Compound	Symmetry	System	Functional	Remark	Highest-frequency Γ mode without LO–TO splitting [cm^-1]	experiment
rocksalt ScSe	-	+1.6% strain applied along the [111] axis	PBE	without LO-TO splitting	226	-
CuY	Pm-3m, cubic	-	PBE	without LO-TO splitting	139	-
S<sub>2</sub>Ti	-	free-standing 2D crystal	PBE	without LO-TO splitting	372	-
Al<sub>2</sub>BN<sub>3</sub>	I-4m2, tetragonal	-	PBEsol	without LO-TO splitting	973	-
C11b CuHf<sub>2</sub>	-	under uniaxial strain of +2.4% in the [001] direction, other dimensions fixed	PET-MAD-S 1.6 (machine-learned potential)	without LO-TO splitting	148	-
Fe3Co2Pd7	P-4m2	-	MACE-MPA-0 (machine-learned potential)	without LO-TO splitting	212	-
α-Sn	Fd-3m	-	revPBE	without LO-TO splitting	171	Sn (diamond cubic (alpha-Sn), Fd-3m): highest zone-centre phonon 198 cm⁻¹ (film, 300 K, Raman spectroscopy)
Cd<sub>3</sub>SeTe<sub>2</sub>	P3m1, trigonal	-	PBE+D3	without LO-TO splitting	182	-
GeNi<sub>4</sub>Pt	P-6m2, hexagonal	-	SevenNet-l3i5 (machine-learned potential)	without LO-TO splitting	268	-
GaN	-	+2.4% biaxial strain in (10-10), no Poisson relaxation	GFN1-xTB (tight binding)	without LO-TO splitting	425	unstrained GaN (P63mc): highest zone-centre phonon 692 cm⁻¹ (300 K, inelastic x-ray scattering)
BIn<sub>2</sub>OZr<sub>4</sub>	P-3m1, trigonal	-	PET-OMat-S (machine-learned potential)	without LO-TO splitting	538	-
Ge2Si	Fm-3m	-	SevenNet-l3i5 (machine-learned potential)	without LO-TO splitting	115	-
SnSSe	P-3m1	-	r²SCAN+D3(BJ)	without LO-TO splitting	333	-
O<sub>6</sub>PbRu<sub>2</sub>Sn	R3, rhombohedral	-	PBE	doubtful: it relaxed to a cell whose proportions differ from the given one's by over 8%; without LO-TO splitting	543	-
cubic InN	-	(001) biaxial strain, ε = -2%	PBEsol	without LO-TO splitting	481	InN (F-43m): highest zone-centre phonon 457 cm⁻¹ (film, Raman scattering)
t-O<sub>2</sub>Zr	-	[001], [100] shear strain component = +4.5%	PET-OMat-S (machine-learned potential)	without LO-TO splitting	626	unstrained O2Zr (tetragonal, P42/nmc): highest zone-centre phonon 648 cm⁻¹ (powder, Raman spectroscopy)